We ran HSE on BiSb3S6 in Pmc21 and found that its calculated direct band gap is 1.83 eV.
We ran HSE on PbLu2F8 in Cm and found that its magnetic moment per atom is 0.00 μ_B/atom.
When cubic K2NaGaH6 in Fm-3m is calculated with r²SCAN, the calculated band gap E_g is 1.49 eV.
We ran r²SCAN on orthorhombic AlCr2AsO8 in Imm2 and found that its magnetic moment per atom is 0.33 μ_B/atom.
We ran r2SCAN+U on tetragonal iron antimonate (FeSbO4) in P-421m and found that its magnetic moment per atom is 0.00 μ_B/atom.
We ran r²SCAN on trigonal GdU2O5F in P-3m1 and found that its largest site-resolved magnetic moment is 6.85 μ_B and its volume magnetization μ_0M is 0.00 T.
When Li5BiO4 in C2 is calculated with r²SCAN, the E_form is -1.77 eV/atom.
In the lab, Co2C (Pnnm) shows a volume of 9.38 Å³/atom (diffraction). When orthorhombic dicobalt carbide (Co2C) in Pnnm is calculated with GGA-PBE, the cell volume per atom is 9.1 Å^3/atom.
We ran constrained RPA (on r2SCAN's bands without spin) on tetragonal vanadyl molybdate (VMoO5) in P4/n (bands: r2scan) and found that its cRPA Hubbard U for the frontier d bands is 2.1 eV, its U/W (cRPA, frontier d bands) is 1.98 and its ratio of the intersite electron-transfer energy cost to the hopping-induced orbital broadening is 2.14.
We ran GGA-PBE on monoclinic LiYTe2 in P21/m and found that its ρ is 4.71 g cm⁻³, its decomposition energy (negative if stable) is 18 meV atom⁻¹ and its atomisation energy per atom is 3.96 eV/atom.
In the lab, SiO2 (P3221) shows a volume of 12.56 Å³/atom (298 K, diffraction). We ran GGA-PBE on orthorhombic silica (SiO2) in Ama2 and found that its cell volume per atom is 15.7 Å^3/atom.
When tetragonal TiTaNb in I4mm is calculated with GGA-PBE, the shear elastic modulus is 29 GPa and the Young's modulus is 81 GPa.
We ran r2SCAN+U on monoclinic Sr2CoMoO6 in P21/c and found that its largest site-resolved magnetic moment is 2.61 μ_B, its volume magnetization μ_0M is 0.00 T and its FM stabilisation energy against the most favourable competing order is -12 meV per magnetic atom.
We ran r²SCAN on Y3NiSi3 in Imm2 and found that its largest site-resolved magnetic moment is 0.11 μ_B, its volume magnetization μ_0M is 0.06 T, its Fermi-level spin polarization magnitude is 20 % and its FM stabilisation energy against the most favourable competing order is 8 meV per magnetic atom.
When monoclinic Ra5SnSbI3 in Cm is calculated with r2SCAN+rVV10, the magnetic moment per atom is 0.00 μ_B/atom.
We ran r2SCAN+rVV10 on monoclinic NaMo2O4 in P21/m and found that its ρ is 5.58 g cm⁻³ and its atomisation energy per atom is 5.59 eV/atom.
We ran r2SCAN+U on MnMoO3F3 in P1 and found that its magnetic moment per atom is 0.00 μ_B/atom.
When La2S3 (phase not stated) is measured, the cohesive energy is 6.04 eV per atom (heats of formation). When La2S3 (type A, Pnma) is measured, the density is 4.93 g/cm³. We ran GGA-PBE on La2S3 in Pnma (no spin) and found that its ρ is 4.92 g cm⁻³ and its atomisation energy per atom is 5.74 eV/atom.
In the lab, KCd4P3 (R-3m) shows a volume of 24.20 Å³/atom (200 K, diffraction). We ran GGA-PBE on tetragonal KCd4P3 in P4/mmm and found that its cell volume per atom is 25.6 Å^3/atom.
In the lab, SbO2 (cervantite, Pna21) shows a density of 6.64 g/cm³ (synthetic). In the lab, SbO2 (phase not stated) shows a cohesive energy of 4.1853 eV per atom (0 K). We ran r²SCAN on clinocervantite (antimony tetroxide) and found that its ρ is 6.59 g cm⁻³, its decomposition energy (negative if stable) is -86 meV atom⁻¹ and its atomisation energy per atom is 4.20 eV/atom.
When rhombohedral CdFeBr4 in R-3m is calculated with r2SCAN+rVV10, the magnetic moment per atom is 0.00 μ_B/atom.
In the lab, MnS (Fm-3m) shows a Curie-Weiss temperature of -465 K. When hexagonal manganese sulfide (MnS) in P63/mmc is calculated with r2SCAN+rVV10 fit to orders, the spin-wave bandwidth (total-energy mapping method) is 92 meV, the Curie–Weiss temperature Θ_CW from exchange parameters fitted to magnetic orderings is -1260 K and the spin-wave velocity v_sw from exchange constants fitted to different magnetic orders is 41.5 km/s.
When monoclinic Bi3ThO4F5 in P21/m is calculated with r²SCAN, the decomposition energy (negative if stable) is 26 meV atom⁻¹.
As measured, FeOF (rutile, P42/mnm) has a density of 4.55 g/cm³ (single crystal, X-ray density, X-ray cell). When monoclinic iron oxyfluoride (FeOF) in P21/c is calculated with r2SCAN+U, the ρ is 4.51 g cm⁻³ and the decomposition energy (negative if stable) is 10 meV atom⁻¹.